First-principles data

Compound & Symmetry & Case & experiment & Method & Remark & Cell volume per atom [Å3/atom] \\
\hline
rhombohedral HgEu$_3$STe$_3$ & R3m & +1% biaxial strain in the (11-20) plane & - & PBEsol & - & 29.6 \\
body-centered cubic silver phosphate & - & -0.8% uniaxial strain along [001] & unstrained Ag3PO4 (P-43n): volume = 13.68 Å³/atom (diffraction) & MACE-MPA-0 (machine-learned potential) & - & 14.3 \\
orthorhombic MnBa$_2$Se$_4$ & Fmmm & -2% uniaxial strain along [100] & - & PBEsol & not the ground state & 26.5 \\
cubic AsTe & Fm$\bar{3}$m & - & - & PBEsol+SOC & - & 25.0 \\
orthorhombic AlGa$_2$NiPd$_2$Ti$_3$ & Amm2 & - & - & PBEsol & - & 14.6 \\
tetragonal lithium gallium telluride & I4/mcm & - & - & PBEsol & - & 25.5 \\
YScTl2Se4 & P2/m & - & - & PBEsol & - & 26.4 \\
rhombohedral Pb$_4$Mg$_3$S$_7$ & R$\bar{3}$m & - & - & PET-MAD-S 1.6 (machine-learned potential) & - & 22.7 \\